First-principles data

According to SevenNet-l3i5 (machine-learned potential), Ag2CuSn (Pmm2, No. 25) has a Hill shear modulus of 13.31 GPa and a Young's modulus (Voigt–Reuss–Hill average) of 37.99 GPa. According to MACE-MPA-0 (machine-learned potential), Pt5IrGe2Si (Pm, No. 6) has a Hill shear modulus of 30.21 GPa, a Young's modulus (Voigt–Reuss–Hill average) of 85.63 GPa, a Poisson's ratio (Voigt–Reuss–Hill average) of 0.417, a polycrystalline longitudinal sound velocity of 3.634 km s⁻¹, an aggregate shear-wave velocity VS of 1.371 km s⁻¹ and a Debye temperature ΘD from the average sound velocity of 186.2 K. At the PET-OMat-S (machine-learned potential) level, ordered NiGe0.25Si0.75 (Pm, No. 6) shows a Hill shear modulus of 58.69 GPa and a Young's modulus (Voigt–Reuss–Hill average) of 156.4 GPa. According to PET-OMat-S (machine-learned potential), Sr2CrCoO6 (P4/mmm) has a Hill shear modulus of 64.77 GPa, a Young's modulus (Voigt–Reuss–Hill average) of 166.1 GPa, a single-crystal elastic constant C11 of 175.8 GPa, a single-crystal elastic constant C12 of 121.5 GPa, a single-crystal elastic constant C13 of 93.69 GPa and a single-crystal elastic constant C33 of 177.4 GPa. At the PET-MAD-S 1.6 (machine-learned potential) level, AgSn3 (Pm-3m) shows a Hill shear modulus of 8.23 GPa, a Young's modulus (Voigt–Reuss–Hill average) of 23.49 GPa, a single-crystal elastic constant C11 of 58.29 GPa, a single-crystal elastic constant C12 of 50.51 GPa, a single-crystal elastic constant C44 of 13.52 GPa and a Poisson's ratio (Voigt–Reuss–Hill average) of 0.426. According to EAM (force field), Fe5Co2Pd2Pt (Amm2, No. 38) (remark: doubtful: it relaxed to a cell whose proportions differ from the given one's by over 8%) has a Hill shear modulus of 60.10 GPa, a Young's modulus (Voigt–Reuss–Hill average) of 163.2 GPa, a Poisson's ratio (Voigt–Reuss–Hill average) of 0.358, a polycrystalline longitudinal sound velocity of 4.973 km s⁻¹, an aggregate shear-wave velocity VS of 2.339 km s⁻¹ and a Debye temperature ΘD from the average sound velocity of 340.8 K. According to optB88-vdW, w-BN (P63mc) has a Hill shear modulus of 385.1 GPa, a Young's modulus (Voigt–Reuss–Hill average) of 860.6 GPa, a single-crystal elastic constant C11 of 931.3 GPa, a single-crystal elastic constant C12 of 130.8 GPa and a single-crystal elastic constant C13 of 58.23 GPa. When BN (cubic, F-43m) is measured, the shear modulus is 405 GPa (polycrystal, 298 K). When BN (phase not stated) is measured, the Young's modulus is 33.9 GPa (ceramic, 296 K, hot-pressed, perpendicular orientation). According to PET-OMAD-S (machine-learned potential), Ga3AsSb2 (I-4m2, No. 119) (lattice parameters set to In3AsSb2 values) has a Hill shear modulus of 23.85 GPa, a Young's modulus (Voigt–Reuss–Hill average) of 51.16 GPa, a single-crystal elastic constant C11 of 53.58 GPa, a single-crystal elastic constant C12 of -0.19 GPa, a single-crystal elastic constant C13 of 6.99 GPa and a single-crystal elastic constant C33 of 44.68 GPa. At the DFT (LDA) level, orthorhombic TlI shows a Hill shear modulus of 9.67 GPa, a Young's modulus (Voigt–Reuss–Hill average) of 25.42 GPa and a Poisson's ratio (Voigt–Reuss–Hill average) of 0.314. At the PET-MAD-S 1.6 (machine-learned potential) level, GaVC2 (R3m) shows a Hill shear modulus of 65.63 GPa, a Young's modulus (Voigt–Reuss–Hill average) of 174.2 GPa, a single-crystal elastic constant C11 of 283.8 GPa, a single-crystal elastic constant C12 of 128.3 GPa, a single-crystal elastic constant C13 of 100.7 GPa and a single-crystal elastic constant C33 of 283.3 GPa. According to PET-MAD-S 1.6+D3(BJ) (machine-learned potential), InSbSeTe2 (Cm, No. 8) has a Hill shear modulus of 10.44 GPa and a Young's modulus (Voigt–Reuss–Hill average) of 27.82 GPa. According to vdW-DF2, PbGeO3 (Pm-3m, No. 221) has a Hill shear modulus of 78.45 GPa, a Young's modulus (Voigt–Reuss–Hill average) of 191.1 GPa, a single-crystal elastic constant C11 of 182.3 GPa, a single-crystal elastic constant C12 of 78.37 GPa, a single-crystal elastic constant C44 of 103.4 GPa and a Poisson's ratio (Voigt–Reuss–Hill average) of 0.218. At the PET-OMat-S (machine-learned potential) level, Co2PtNiSi4 (Pm, No. 6) shows a Hill shear modulus of 80.55 GPa, a Young's modulus (Voigt–Reuss–Hill average) of 210.1 GPa, a Poisson's ratio (Voigt–Reuss–Hill average) of 0.304, a polycrystalline longitudinal sound velocity of 6.035 km s⁻¹, an aggregate shear-wave velocity VS of 3.200 km s⁻¹ and a Debye temperature ΘD from the average sound velocity of 455.5 K. At the EAM (force field) level, Fe5Co4Pt (P4/mmm, No. 123) (remark: doubtful: it relaxed to a cell whose proportions differ from the given one's by over 8%) shows a Hill shear modulus of 73.66 GPa, a Young's modulus (Voigt–Reuss–Hill average) of 197.2 GPa, a single-crystal elastic constant C11 of 250.1 GPa, a single-crystal elastic constant C12 of 188.0 GPa, a single-crystal elastic constant C13 of 180.9 GPa and a single-crystal elastic constant C33 of 236.8 GPa. According to MACE-MPA-0 (machine-learned potential), GaScO3 (R3) has a Hill shear modulus of 72.06 GPa, a Young's modulus (Voigt–Reuss–Hill average) of 184.8 GPa, a single-crystal elastic constant C11 of 296.3 GPa, a single-crystal elastic constant C12 of 113.2 GPa, a single-crystal elastic constant C13 of 66.04 GPa and a single-crystal elastic constant C33 of 216.0 GPa. According to DFT-PBEsol, ordered Sn0.875Si0.125 (P-43m, No. 215) (remark: doubtful) has a Hill shear modulus of 18.20 GPa, a Young's modulus (Voigt–Reuss–Hill average) of 48.13 GPa, a single-crystal elastic constant C11 of 67.10 GPa, a single-crystal elastic constant C12 of 34.22 GPa, a single-crystal elastic constant C44 of 19.47 GPa and a Poisson's ratio (Voigt–Reuss–Hill average) of 0.322. According to PET-OMat-S (machine-learned potential), Ca2AgAuP2 (P-6m2, No. 187) has a Hill shear modulus of 33.35 GPa, a Young's modulus (Voigt–Reuss–Hill average) of 86.02 GPa, a single-crystal elastic constant C11 of 146.4 GPa, a single-crystal elastic constant C12 of 71.05 GPa, a single-crystal elastic constant C13 of 34.71 GPa and a single-crystal elastic constant C33 of 81.53 GPa. At the SevenNet-l3i5 (machine-learned potential) level, HfTaSi (Pnma, No. 62) shows a Hill shear modulus of 58.91 GPa, a Young's modulus (Voigt–Reuss–Hill average) of 156.3 GPa, a Poisson's ratio (Voigt–Reuss–Hill average) of 0.327, a polycrystalline longitudinal sound velocity of 4.352 km s⁻¹, an aggregate shear-wave velocity VS of 2.206 km s⁻¹ and a Debye temperature ΘD from the average sound velocity of 282.4 K. According to DFT (LDA), zinc-blende SiGe (F-43m) has a Hill shear modulus of 57.57 GPa, a Young's modulus (Voigt–Reuss–Hill average) of 140.7 GPa, a single-crystal elastic constant C11 of 141.3 GPa, a single-crystal elastic constant C12 of 55.81 GPa and a single-crystal elastic constant C44 of 70.29 GPa. At the MACE-MPA-0 (machine-learned potential) level, InAl3O6 (R3) (on the lattice of GaAl3O6) shows a Hill shear modulus of 129.8 GPa, a Young's modulus (Voigt–Reuss–Hill average) of 336.8 GPa, a single-crystal elastic constant C11 of 492.4 GPa, a single-crystal elastic constant C12 of 224.1 GPa, a single-crystal elastic constant C13 of 169.0 GPa and a single-crystal elastic constant C33 of 403.6 GPa. According to rev-vdW-DF2, GaP (P-6m2, No. 187) has a Hill shear modulus of 22.71 GPa, a Young's modulus (Voigt–Reuss–Hill average) of 57.61 GPa, a single-crystal elastic constant C11 of 188.5 GPa, a single-crystal elastic constant C12 of 84.41 GPa and a single-crystal elastic constant C13 of 8.64 GPa. In the lab, GaP (F-43m) shows a shear modulus of 56.5 GPa and a Young's modulus of 142 GPa. At the MACE-MPA-0+D3(BJ) (machine-learned potential) level, ZrNiSn (F-43m, No. 216) (lattice parameters set to ZrPtSn values) shows a Hill shear modulus of 55.02 GPa, a Young's modulus (Voigt–Reuss–Hill average) of 131.0 GPa, a single-crystal elastic constant C11 of 134.4 GPa, a single-crystal elastic constant C12 of 38.55 GPa, a single-crystal elastic constant C44 of 60.34 GPa and a Poisson's ratio (Voigt–Reuss–Hill average) of 0.190. In the lab, unstrained ZrNiSn (half-Heusler, F-43m) shows a shear modulus of 85 GPa (isotropic polycrystal, printed as c44, RUS), a Young's modulus of 187.7 GPa (polycrystal, RUS) and a Poisson's ratio of 0.249 (polycrystal, RUS). At the Stillinger-Weber (force field) level, ZnSe (P63mc, No. 186) (lattice parameters set to ZnS values) shows a Hill shear modulus of 75.43 GPa, a Young's modulus (Voigt–Reuss–Hill average) of 204.8 GPa, a single-crystal elastic constant C11 of 348.6 GPa, a single-crystal elastic constant C12 of 197.1 GPa, a single-crystal elastic constant C13 of 174.8 GPa and a single-crystal elastic constant C33 of 367.8 GPa. When unstrained ZnSe (F-43m) is measured, the shear modulus is 29 GPa (polycrystal, 298 K). When unstrained ZnSe (cubic, F-43m) is measured, the Young's modulus is 67.2 GPa. According to PET-MAD-S 1.6+D3(BJ) (machine-learned potential), ZrPI (P3m1) has a Hill shear modulus of 21.35 GPa, a Young's modulus (Voigt–Reuss–Hill average) of 52.33 GPa, a single-crystal elastic constant C11 of 98.03 GPa, a single-crystal elastic constant C12 of 23.58 GPa, a single-crystal elastic constant C13 of 7.82 GPa and a single-crystal elastic constant C33 of 41.51 GPa. According to PET-OMAD-S+D3(BJ) (machine-learned potential), CdHgSSe (P3m1) has a Hill shear modulus of 11.68 GPa, a Young's modulus (Voigt–Reuss–Hill average) of 32.92 GPa, a single-crystal elastic constant C11 of 77.94 GPa, a single-crystal elastic constant C12 of 56.29 GPa, a single-crystal elastic constant C13 of 45.32 GPa and a single-crystal elastic constant C33 of 92.23 GPa. According to PET-OMat-S (machine-learned potential), MnRuPd2 (Pmmm, No. 47) (remark: not the ground state) has a Hill shear modulus of 66.01 GPa, a Young's modulus (Voigt–Reuss–Hill average) of 175.4 GPa, a Poisson's ratio (Voigt–Reuss–Hill average) of 0.328, a polycrystalline longitudinal sound velocity of 4.971 km s⁻¹, an aggregate shear-wave velocity VS of 2.513 km s⁻¹ and a Debye temperature ΘD from the average sound velocity of 342.8 K. At the GFN1-xTB (tight binding) level, w-BAs shows a Hill shear modulus of 132.5 GPa, a Young's modulus (Voigt–Reuss–Hill average) of 309.9 GPa, a single-crystal elastic constant C11 of 349.6 GPa, a single-crystal elastic constant C12 of 73.42 GPa, a single-crystal elastic constant C13 of 38.11 GPa and a single-crystal elastic constant C33 of 407.3 GPa. When BAs (cubic, F-43m) is measured, the Young's modulus is 388 GPa (single crystal). When BAs (zinc blende, F-43m) is measured, the shear modulus is 128 GPa (single crystal, from measured elastic constants). At the DFT-PBE level, TaNbP2 (Imm2) shows a Hill shear modulus of 113.8 GPa, a Young's modulus (Voigt–Reuss–Hill average) of 286.2 GPa, a Poisson's ratio (Voigt–Reuss–Hill average) of 0.258, a polycrystalline longitudinal sound velocity of 6.311 km s⁻¹, an aggregate shear-wave velocity VS of 3.605 km s⁻¹ and a Debye temperature ΘD from the average sound velocity of 474.0 K. At the SevenNet-l3i5 (machine-learned potential) level, MnFe2Pd4Co5 (Pmm2, No. 25) shows a Hill shear modulus of 59.99 GPa, a Young's modulus (Voigt–Reuss–Hill average) of 161.9 GPa, a Poisson's ratio (Voigt–Reuss–Hill average) of 0.349, a polycrystalline longitudinal sound velocity of 5.199 km s⁻¹, an aggregate shear-wave velocity VS of 2.501 km s⁻¹ and a Debye temperature ΘD from the average sound velocity of 357.9 K. At the PET-OMAD-S+D3(BJ) (machine-learned potential) level, MgCd2ZnS4 (I-4, No. 82) shows a Hill shear modulus of 19.21 GPa, a Young's modulus (Voigt–Reuss–Hill average) of 52.61 GPa, a single-crystal elastic constant C11 of 81.52 GPa, a single-crystal elastic constant C12 of 60.37 GPa, a single-crystal elastic constant C13 of 59.92 GPa and a single-crystal elastic constant C33 of 81.80 GPa. According to MACE-MPA-0 (machine-learned potential), SrSn3 (Pm-3m, No. 221) has a Hill shear modulus of 18.90 GPa, a Young's modulus (Voigt–Reuss–Hill average) of 48.16 GPa, a single-crystal elastic constant C11 of 53.34 GPa, a single-crystal elastic constant C12 of 26.57 GPa, a single-crystal elastic constant C44 of 23.82 GPa and a Poisson's ratio (Voigt–Reuss–Hill average) of 0.274. At the SevenNet-l3i5 (machine-learned potential) level, SrMg (Pm-3m, No. 221) (lattice parameters set to SrHg values) shows a Hill shear modulus of 10.49 GPa, a Young's modulus (Voigt–Reuss–Hill average) of 28.33 GPa, a single-crystal elastic constant C11 of 37.94 GPa, a single-crystal elastic constant C12 of 28.38 GPa, a single-crystal elastic constant C44 of 17.63 GPa and a Poisson's ratio (Voigt–Reuss–Hill average) of 0.350.